PBE gives Pt2Ru2GeSi3 in Pm (+1.5% biaxial strain in the (001) plane) a volume of 15.0 Å³/atom.
PBEsol+D3(BJ) gives ordered Ge0.125Sn0.875 in P-43m ([110] axis strained by +1.6%, remaining dimensions unchanged) a density of states within about 0.2 eV of the Fermi level of 0.084 states/eV per atom.
PBEsol predicts that h-TiAl2 (-0.75% (001) biaxial strain) has a longest distance from Ti to its first shell of neighbours of 2.956 Å and a strain normal to the (001) plane of 0.523 %.
PBE predicts that RbScF4 in P4/mbm has a lowest optical phonon at the zone centre (negative if imaginary) of -58.12 cm⁻¹, a mean electronic relative permittivity of 2.189, a long-wavelength refractive index (mean over directions) of 1.480 and a birefringence (extraordinary less ordinary index) of 0.013.
PBE+D3(BJ) gives Hf2ZrSiSe8 in Amm2 (under 1 GPa pressure) a calculated band gap of 0.00 eV.
LDA predicts that MoSeTe in P63mc (-0.8% biaxial strain in the (0001) plane) has an energy relative to the unstrained cell of 1.843 meV/atom and a mean in-plane stress, positive in tension of -1.621 GPa.
PBE+D3(BJ) predicts that α-SnO (+1.6% (100) biaxial strain) has a lowest optical phonon at the zone centre (negative if imaginary) of 109.2 cm⁻¹.
PET-OMat-S (machine-learned potential) predicts that wurtzite Si0.5Ge0.5 in P63mc (-0.8% (0001) biaxial strain) has a lowest optical phonon at the zone centre (negative if imaginary) of 72.90 cm⁻¹.
PBE+D3(BJ) gives YVN2Br2 in R3m (under 1.5 GPa pressure) a change in volume of -3.187 %.
r²SCAN+rVV10 predicts that AuAlO2 in P3m1 (remark: doubtful) has a density of states within about 0.2 eV of the Fermi level of 0.370 states/eV per atom.
PBEsol predicts that WIr3O8 in R-3 (+1.2% (0001) biaxial strain) has a volume of 9.9 Å³/atom.
PBEsol predicts that ScIn3O6 in R3 has an electron effective mass of 0.27 m_e.
r²SCAN predicts that Fe2Ti2O7 in C2/m has a largest spin moment on one atom of 4.110 μB.
revTPSS predicts that TiNbCSi in R3m has a density of states within about 0.2 eV of the Fermi level of 0.601 states/eV per atom and a mean Fermi velocity of 4.195 10⁵ m/s.
GW (G₀W₀@PBE) predicts that anatase TiO2 ([001] axis strained by +2%, remaining dimensions unchanged) has a calculated smallest direct gap of 4.022 eV. Measurements on unstrained TiO2 (anatase, I41/amd) find a smallest direct gap of 3.98 eV (experiment quoted from earlier work).
PET-OMat-S (machine-learned potential) predicts that Cs2KYCl6 in Fm-3m has a volume of 36.4 Å³/atom.
PBEsol predicts that V2O2Te in I41md has a volume of 15.2 Å³/atom.
PBEsol predicts that Cs2TeI6 in Fm-3m (+3.6% shear strain between [110] and [001]) has a mean distance to the nearest neighbour of 3.181 Å, a shortest distance from Cs to its first shell of neighbours of 4.050 Å and a longest distance from Cs to its first shell of neighbours of 4.161 Å.
PBEsol gives pyrophanite (MnTiO3) (-4.5% (0001) biaxial strain) a hole mass (harmonic mean over directions) of 1.460 m_e, a largest spin moment on one atom of 4.022 μB, an energy relative to the unstrained cell of 47.97 meV/atom and a mean in-plane stress, positive in tension of -16.07 GPa. In the lab, unstrained MnTiO3 (R-3) shows an ordered moment of 4.529 μB (for Mn, 5 K, neutron powder diffraction).
r²SCAN predicts that Zr4AgCu in C2/m (ε_[010] = +0.75%, uniaxial) has a density of states within about 0.2 eV of the Fermi level of 0.607 states/eV per atom, an energy relative to the unstrained cell of 0.372 meV/atom and a uniaxial stress, positive in tension of 0.808 GPa.
PBE gives RuSi2 in Fm-3m a density of states within about 0.2 eV of the Fermi level of 0.758 states/eV per atom and a mean Fermi velocity of 5.621 10⁵ m/s.
PBE predicts that ordered Si2.25Ge0.75N4 in P1 (-0.5% (100) biaxial strain) has a calculated smallest direct gap of 3.907 eV.
PBEsol predicts that MnFeO3 in R3c (remark: not the ground state) has a largest spin moment on one atom of 3.730 μB.
PBE gives Ge4WPbO8 in P2/m (remark: doubtful: it includes the strain energy of another functional's geometry) a formation energy of -1.24 eV/atom.